formula & space group & system & lab value & theory & remark & result \\
\hline
HgZnSTe & R3m & - & - & r²SCAN0 & - & calculated minimum direct band gap 0.631 eV \\
In₄Ga₃P₇ & R3m & - & - & DFT-HSE06 & - & calculated minimum direct band gap 1.502 eV \\
Cd₂HgZn₃Se₆ & P3m1 & - & - & DFT-HSE06 & - & calculated minimum direct band gap 1.217 eV; harmonic average of the effective mass of holes over crystal directions 0.343 m_e \\
CsHS & P21/m & -1% biaxial strain in the (010) plane & - & rSCAN & - & calculated minimum direct band gap 3.552 eV \\
RaGaO6I & P312 & - & - & MGGAC & - & calculated minimum direct band gap 3.651 eV \\
Sr2SH2 & I4/mmm & - & - & LDA (VWN) & - & calculated minimum direct band gap 2.467 eV \\
wurtzite SiGe & P6₃mc & - & - & MS0 & - & calculated minimum direct band gap 1.230 eV \\
SrTa2O6 & P4/mmm & - & SrTa2O6 (orthorhombic, Pnma): band gap 4.4 eV & GLLB-SC & - & calculated minimum direct band gap 5.010 eV \\
BeCd₂Se₃ & P3m1 & - & - & MGGAC & - & calculated minimum direct band gap 2.149 eV \\
InAl₄P₅ & I4̄ & - & - & DD-r²SCANH & - & calculated minimum direct band gap 3.068 eV \\
SrCd₂O₃ & Immm & - & - & WC & doubtful: the gap is so narrow that the bands may be crossed or inverted & calculated minimum direct band gap 0.536 eV \\
Ba₃Lu₄O₉ & R3 & - & band gap 5.64 eV (powder, diffuse reflectance) & B3PW91 & - & calculated minimum direct band gap 5.330 eV \\
B₅P₄Sb & Imm2 & - & - & AM05 & - & calculated minimum direct band gap 0.524 eV \\
Ba3Y4O9 & R-3 & - & Ba3Y4O9 (R3): band gap 5.59 eV (powder, diffuse reflectance) & evGW0@r²SCAN & - & calculated minimum direct band gap 4.990 eV \\
CsScGeBr6 & P312 & +3% shear strain between [11-20] and [0001] & - & HISS+SOC & - & calculated minimum direct band gap 4.293 eV \\
Al₂AsSb & P4̄m2 & [110] axis strained uniaxially by -1.5% & - & DFT-HSE06 & - & calculated minimum direct band gap 1.309 eV; elastic strain energy 1.282 meV per atom; uniaxial tensile stress (negative in compression) -1.014 GPa \\
CsKIn₂O₂ & Cm & - & - & DFT-HSE06 & - & calculated minimum direct band gap 1.947 eV \\
In2Ga2STe3 & P3m1 & - & - & HSE06+D3(BJ) & - & calculated minimum direct band gap 0.938 eV \\
ZrGeO₄ & Cmmm & -1.5% biaxial strain parallel to (010) & - & revM11 & - & calculated minimum direct band gap 9.101 eV \\
AlBN₂ & P3m1 & -0.5% biaxial strain parallel to (0001) & - & DFT (LDA) & - & calculated minimum direct band gap 5.443 eV \\
GaAl2P3 & P3m1 & -3.6% biaxial strain in the (0001) plane & - & DD-RSH-CAM & - & calculated minimum direct band gap 3.339 eV \\
Mg2HgO3 & C2/c & - & - & DFT-HSE06 & - & calculated minimum direct band gap 1.045 eV; harmonic average of the effective mass of holes over crystal directions 0.797 m_e \\
TlAsF₆ & R3̄ & -3% biaxial strain parallel to (112̄0) & - & WC & - & calculated minimum direct band gap 4.692 eV \\
BeCd₂Te₃ & P3m1 & - & - & GW (G0W0@r²SCAN) & - & calculated minimum direct band gap 2.087 eV \\